{"formula": "InHOS", "sg": "P21/m, No. 11", "xc": "HSE06", "theoretical band gap [eV]": 2.6}
{"formula": "Pb2SeBr2", "sg": "R-3m", "xc": "LDA", "remark": "without LO-TO splitting", "highest-frequency Γ mode without LO–TO splitting [cm⁻¹]": 146}
{"formula": "Zn3STe2", "sg": "C222, No. 21", "xc": "MACE-MPA-0 (machine-learned potential)", "bulk modulus K [GPa]": 56}
{"formula": "ordered PdIn0.5Al0.5", "sg": "P63/mmc, No. 194", "xc": "r2SCAN", "density [g/cm3]": 8.737, "nearest-neighbor distance averaged over all atoms [Å]": 2.628, "length of lattice vector a [Å]": 4.245, "cell length c [Å]": 8.637, "d_min(Pd–any atom) [Å]": 2.558}
{"formula": "PtRu2Sc3", "sg": "Cmmm, No. 65", "xc": "PET-OMat-S (machine-learned potential)", "bulk modulus K [GPa]": 144}
{"formula": "Ti2BP", "sg": "P63/mmc", "xc": "OFR2", "density of electronic states g(E) within roughly 0.2 eV on either side of the Fermi level [states/eV per atom]": 0.309}
{"formula": "Al2CuIr", "sg": "P63mc, No. 186", "xc": "r2SCAN", "ρ(300 K) [uOhm cm]": 14}
{"formula": "BaSrNBr", "sg": "R-3m, No. 166", "xc": "PBEsol", "bulk modulus K [GPa]": 46}
{"formula": "GaSnRbF6", "sg": "P1, No. 1", "case": "using the RbSnAlF6 cell parameters", "xc": "PBEsol", "remark": "doubtful", "nearest-neighbor distance averaged over all atoms [Å]": 2.030, "average distance from the Ga site to its 6 nearest neighbors [Å]": 1.901}
{"formula": "NiPt3Co4", "sg": "C222", "xc": "PBEsol", "remark": "without LO-TO splitting", "highest-frequency Γ mode without LO–TO splitting [cm⁻¹]": 251}
{"formula": "Al4Mg", "sg": "I4/m, No. 87", "xc": "MACE-MPA-0 (machine-learned potential)", "C44 [GPa]": 29.73, "Poisson's ratio (Voigt–Reuss–Hill average)": 0.340, "aggregate compressional wave velocity V_P [km s⁻¹]": 6.521, "speed of sound (shear waves, polycrystal) [km s⁻¹]": 3.211, "Debye characteristic temperature from elastic data [K]": 413.5}
{"formula": "PdTi2Sb3", "sg": "P-4m2, No. 115", "xc": "MACE-MPA-0 (machine-learned potential)", "lowest optical-branch frequency at the BZ center (negative for an imaginary mode) [cm⁻¹]": 24.52}
{"formula": "CsMgRbF4", "sg": "I4mm, No. 107", "xc": "LDA", "one-third of the trace of the high-frequency dielectric tensor": 2.308, "mean long-wavelength refractive index": 1.519, "n_e − n_o": -0.012}
{"formula": "OsPdP", "sg": "F-43m", "xc": "HSE06", "lowest optical-branch frequency at the BZ center (negative for an imaginary mode) [cm⁻¹]": 228.2}
{"formula": "PbK2Br4", "sg": "C2/m, No. 12", "xc": "r2SCAN", "hole effective mass (harmonic mean over directions) [m0]": 1.086}
{"formula": "Ni2SrSb2", "sg": "P-3m1, No. 164", "xc": "PBEsol", "lowest optical-branch frequency at the BZ center (negative for an imaginary mode) [cm⁻¹]": 45.35}
{"formula": "BiSF", "sg": "Pnma, No. 62", "xc": "r2SCAN+D3(BJ)-ATM+SOC", "heat of formation [eV per atom]": -1.3}
{"formula": "HgZnTe2", "sg": "R3m", "xc": "HSE06", "theoretical band gap [eV]": 0.8}
{"formula": "Tl2HgF2", "sg": "I4/mmm, No. 139", "xc": "PBEsol", "remark": "doubtful", "static ε_r": 13}
{"formula": "gold (Au)", "sg": "Fm-3m, No. 225", "case": "(111)-plane biaxial strain: -1.5%", "xc": "HSE06", "theoretical band gap [eV]": 0.0, "expt.": "unstrained Au (Fm-3m): band gap = 0 eV (a metal, no gap)"}
{"formula": "GaAlMg3Se6", "sg": "R3m, No. 160", "case": "uniaxial strain ∥ [1-100]: +1.5%", "xc": "rVV10", "remark": "without LO-TO splitting", "highest-frequency Γ mode without LO–TO splitting [cm⁻¹]": 342}
{"formula": "zinc-blende ZnS", "sg": "F-43m", "case": "-2% uniaxial strain along [001]", "xc": "r2SCAN", "ΔE vs. the undeformed cell [meV/atom]": 1.420, "stress along the uniaxial loading direction (positive for tension) [GPa]": -1.133}
{"formula": "L10 FeNi", "xc": "EAM (force field)", "average volume per atom [Å³ per atom]": 11, "expt.": "volume = 11.49 Å³/atom (diffraction)"}
{"formula": "Cd2Mg4Te3S3", "sg": "P1, No. 1", "xc": "TASK", "CBM effective mass [m0]": 0.31}